Calculated properties

Calculations on a sheet of monoclinic ordered WS0.5Te1.5 (Pm) (1 monolayer) with r²SCAN+D3(BJ) yield a cleavage energy of 0.20 J m⁻².
With HSE06, we obtain for the (101) facet of tetragonal IrMn2Hf3 (P4/mmm) (film 12.0 angstroms in thickness) a calculated bandgap of 0.00 eV.
Calculations on C38-type AlMnGe with LDA yield a DOS within ~0.4 eV of E_F of 0.595 states/eV per atom, an electron spin polarization in an energy window around E_F of -24.92 % and a max. atomic spin moment m_s of 2.132 Bohr magnetons. In the lab, it shows an ordered moment of 1.4 μB (powder, for Mn, neutron diffraction).
Calculations on a neutral carbon interstitial (C_i) in tetragonal Zn3GeSb4 (I-42m) (vs. pure elements, 32 atoms/cell) with r²SCAN+SOC (remark: doubtful: it includes the strain energy of another functional's geometry) yield a defect formation energy of 3.00 eV.
Calculations on rhombohedral Sn3TiSc2Na2O12 (R3) with PBEsol yield an electron band mass of 0.56 m_e.
With HSE06, we obtain for tetragonal NbZr2Hf2N5 (I4mm) a DOS within ~0.4 eV of E_F of 0.245 states/eV per atom.
With r2SCAN, we obtain for Ba2LuInSe5 (P21) a lattice parameter a of 4.255 Å, a lattice parameter b of 13.41 Å and a cell length c of 9.704 Å.
Calculations on a neutral aluminum antisite on the silver site (Al_Ag) in rhombohedral AlZn2AgAu4 (R-3m) (32-atom host supercell) with BEEF-vdW yield a DOS within ~0.4 eV of E_F of 0.259 states/eV per atom.
Calculations on selenium at the oxygen position (Se_O) (site 1 of 2) in orthorhombic SiO2 (Ibam) (with 8.33% selenium) with HSE06 yield a calculated width of the largest electronic gap close to E_F of 5.256 eV and a calculated electronic gap between occupied and empty levels of 5.256 eV. As measured, undoped SiO2 (amorphous, fused silica) has a band gap of 9.0 eV (298 K).
With r2SCAN, we obtain for rhombohedral ordered Ba2Si0.5Ge0.5 (R-3m) a lattice parameter a of 5.660 Å and a cell length c of 27.73 Å.
Calculations on SmTiGe (I4/mmm) with HISS yield a DOS within ~0.2 eV of E_F of 0.229 states/eV per atom, an electron spin polarization in an energy window around E_F of 57.40 % and a max. atomic spin moment m_s of 5.317 Bohr magnetons.
With r2SCAN, we obtain for Pt2Ni5Al7 (P2/m) an E_form of -0.78 eV atom⁻¹.
With r²SCAN+D3(BJ)+SOC, we obtain for the (11-20) facet of rhombohedral MoNbHf2C4 (R3m) (film 4.8 angstroms in thickness) a calculated bandgap of 0.00 eV.
Calculations on the (010) facet of monoclinic OsK2Cs2O4 (C2/m) (film 9.6 angstroms in thickness) with HSE06 yield a surface formation energy of 0.43 J m⁻².
With HSE12s, we obtain for cubic Ir6Sc2B (Fm-3m) a DOS within ~0.2 eV of E_F of 0.325 states/eV per atom.
With PBEsol, we obtain for trigonal Pb2MgS3 (P-3m1) a bulk modulus of 65 GPa.